Simulation summary

GGA-PBEsol predicts that ZnAuHf (P63/mmc) has a resistivity ρ at 300 K of 29.8 μΩ cm.
r2SCAN+rVV10 predicts that Sn2TlTe3 (P-3m1) has a V/N of 32.1 Å3/atom.
r²SCAN gives Pd5SiBi (P4/mmm) a V/N of 16.4 Å3/atom.
GGA-PBE gives ThGeH (P-6m2) a V/N of 19.5 Å3/atom.
r2SCAN+rVV10 with independent particles and HSE06's gap, where absorption reaches 1 per μm gives MgKSb (P4/nmm) an absorption onset (α = 1 μm⁻¹) of 2.15 eV.
optB86b-vdW gives GaInS3 (R3m) a net spin moment of 0.00 μB/atom.
r²SCAN predicts that B1 zirconium monocarbide has a phonon-limited resistivity at 300 K along the most conductive direction (r2SCAN) of 18.17 μΩ cm, a ρ_max/ρ_min over crystal directions in r2SCAN of 1, a phonon contribution to the resistivity at 77 K (Ziman formula, r2SCAN meta-GGA) of 0.92 μΩ cm, a temperature coefficient of the phonon-limited resistivity at 300 K in r2SCAN of 0.50 % per K, a τ_Drude (300 K, r2SCAN) of 25.9 fs and an intraband plasma energy at the r2SCAN level of 3.22 eV.
HSE gives CdRb6Br8F32 (P422) a calculated band gap of 4.55 eV.
r2SCAN+rVV10 predicts that Au2NaK3P2 (Pm) has an E_f of -0.55 eV/atom.
r²SCAN gives zinc-blende table salt a V/N of 29.4 Å3/atom. Experimentally, NaCl (Fm-3m) has a volume of 22.19 Å³/atom (diffraction).
GW (G0W0@r2SCAN) gives CaHCl (P-6m2) a calculated band gap of 6.21 eV.
r2SCAN+rVV10 gives SnNi2Sc2 (P4/mbm) a planar-surface αs of 40 %, a localized surface plasmon resonance quality factor −ε1/ε2 at 1550 nm of 0.22, a reflectance at 1550 nm of 71 % and a polarised reflectance contrast ΔR at 1550 nm of 16 points.
r²SCAN predicts that Cu2As (P4/nmm) has an E_f of 0.01 eV/atom.
HSE gives Ba4SnS5 (I4/mmm) a V/N of 31.4 Å3/atom.
r²SCAN gives AlTc (P4/mmm) a ρ_calc of 7.40 g cm⁻³ and a density of states at the Fermi level of 0.867 per eV per atom.
r²SCAN gives Cd5Li4As5 (R3m) a ρ_calc of 5.27 g cm⁻³, an energy relative to competing phases of 38 meV/atom, an atomization energy per atom of 2.35 eV/atom and a density of states at the Fermi level of 0.21 per eV per atom.